Calculated properties

rock salt tin monoselenide (No. 225) / r2SCAN+SOC / calculated lowest direct bandgap 0.202 eV; vs experimental value: SnSe (Pnma): smallest direct gap = 1.3 eV (bulk)
KO$_3$Br (No. 160), [1$\bar{1}$00] axis strained uniaxially by +2.4% / PBE0@PBE / calculated lowest direct bandgap 6.302 eV
GeSi2O6 (C222) / HSEsol / calculated lowest direct bandgap 6.389 eV
BiInCs$_2$F$_6$ (No. 225) / AM05 / calculated lowest direct bandgap 2.172 eV
Pt$_3$CaSrO$_8$ (No. 160), [11$\bar{2}$0] axis strained uniaxially by -2.4% / PBE / calculated lowest direct bandgap 0.953 eV
Hf$_2$LaKO$_6$ (No. 38) / GW (G0W0 from PBEsol) / calculated lowest direct bandgap 5.673 eV
strontium hafnate (No. 160), lattice fixed to that of SrTiO$_3$ / GW (G0W0 from PBE) / calculated lowest direct bandgap 5.766 eV; vs experimental value: SrHfO3 (Pnma): band gap = 6.1 eV (film, spectroscopic ellipsometry)
ordered CdS$_{0.5}$Te$_{0.5}$ (No. 8), +3% equibiaxial strain in (010) / HSE06 / calculated lowest direct bandgap 0.692 eV